DFT results

With r²SCAN, we obtain for Al4Ba (I4/mmm) (+1.5% uniaxial strain along [001]) an electronic density of states near the Fermi level (within about 0.2 eV) of 0.244 states/eV per atom, an energy difference ΔE with respect to the unstrained lattice of 1.512 meV/atom and a uniaxial tensile stress (negative in compression) of 1.440 GPa.

With GGA-PBE, we obtain for Fe2MnPd3 (P4/mmm) (on the lattice of MnFe2Ni3) an average nearest-neighbor distance of 2.519 Å and an average Pd-site bond length (12 nearest neighbors) of 2.524 Å.

Calculations on BaGa4SrTe8 (C2) (+0.75% uniaxial strain along [001]) with GGA-PBEsol (remark: doubtful: the gap is so narrow that the bands may be crossed or inverted) yield a theoretical band-gap energy of 0.12 eV.

With SCAN, we obtain for CHfNZr (R3m) (remark: doubtful: it includes the strain energy of another functional's geometry) a heat of formation of -1.59 eV/atom.

Calculations on In3GaN2As2 (R3m) with vdW-DF-C09 yield an electronic density of states near the Fermi level (within about 0.4 eV) of 0.132 states/eV per atom.

Calculations on Mg4HfSiO8 (F-43m) with r²SCAN yield a theoretical min. direct gap of 5.289 eV.

Calculations on Al2CaHfO6 (Imm2) (at 8 GPa) with GGA-PBE yield a theoretical band-gap energy of 4.19 eV.

With r²SCAN, we obtain for Mn4N (Pm-3m) (remark: doubtful) a cell volume per atom of 12.7 Å^3/atom. Experiment gives it a volume of 11.57 Å³/atom (diffraction).

With PET-OMat-S+D3(BJ) (machine-learned potential), we obtain for wurtzite InSb a Hill-averaged shear modulus GH of 16.72 GPa, a Hill-averaged Young's modulus of 43.68 GPa, a second-order elastic constant C11 of 61.56 GPa, a second-order elastic constant C12 of 31.84 GPa, a second-order elastic constant C13 of 17.85 GPa and a second-order elastic constant C33 of 80.39 GPa. Measurements on InSb (F-43m) find a shear modulus of 22.1 GPa (isotropic average of measured elastic constants). Measurements on InSb (zincblende, F-43m) find a Young's modulus of 61.9 GPa (isotropic polycrystal average).

With PET-OMat-S (machine-learned potential), we obtain for AlGaNSb (R3m) (remark: without LO-TO splitting) an ω_max(Γ) of 648 cm⁻¹.

Calculations on MgS8Y4Zn (F-43m) (+1.5% uniaxial strain along [111], other dimensions held) with HSE06@PBE yield a theoretical min. direct gap of 2.184 eV.

With PET-MAD-S 1.6+D3(BJ) (machine-learned potential), we obtain for InN4Sc2Y (R3m) a bulk modulus B0 of 182 GPa.

With r²SCAN, we obtain for AgCuNi (P3m1) (remark: doubtful: it includes the strain energy of another functional's geometry) a heat of formation of 0.22 eV/atom.

Calculations on Ge7Pb5 (C2) (on the lattice of Sn5Ge7) with r²SCAN yield an electronic density of states near the Fermi level (within about 0.4 eV) of 0.447 states/eV per atom.

Calculations on MgO2Zn (R-3m) with PBE+D3(BJ) yield an E − E(R3m) of -52.83 meV/atom.

Calculations on anti-Ruddlesden-Popper OSb2Sr4 with MACE-MPA-0 (machine-learned potential) (remark: without LO-TO splitting) yield an ω_max(Γ) of 258 cm⁻¹.

With GGA-PBEsol, we obtain for CdCl4Zn (I-4) a lattice parameter along the a axis of 5.616 Å, a c-axis lattice parameter of 10.55 Å, a ρ of 3.191 g cm⁻³, an average nearest-neighbor distance of 2.299 Å, a minimum first-shell distance around Zn of 2.264 Å and a distance from zinc to the furthest atom in its first coordination sphere of 2.264 Å.

With optB88-vdW, we obtain for MoSi2Ti (Pmc21) (+2.25% biaxial strain in the (100) plane) an electronic density of states near the Fermi level (within about 0.2 eV) of 0.824 states/eV per atom.

With PBE+D3(BJ), we obtain for GeMg2O6Sn (R3) a heat of formation of -2.12 eV/atom.

With PET-OMAD-S+D3(BJ) (machine-learned potential), we obtain for BiSbTe3 (R3m) a bulk modulus B0 of 44 GPa.

Calculations on ReSe4W (P-6m2) with LDA yield a magnetic moment of 0.00 μB per atom.

Calculations on O6SnSrZr2 (P4/mmm) with MACE-MPA-0 (machine-learned potential) yield a cell volume per atom of 14.7 Å^3/atom.

With MACE-MPA-0 (machine-learned potential), we obtain for an atomically thin sheet of GaSe (+3% uniaxial strain in its plane, at right angles to a shortest lattice vector, other dimensions held) (remark: without LO-TO splitting) an ω_max(Γ) of 275 cm⁻¹.

Calculations on CrNa3Ni3O8 (R-3m) with r²SCAN yield a maximum spin magnetic moment on a single atom of 2.150 μB.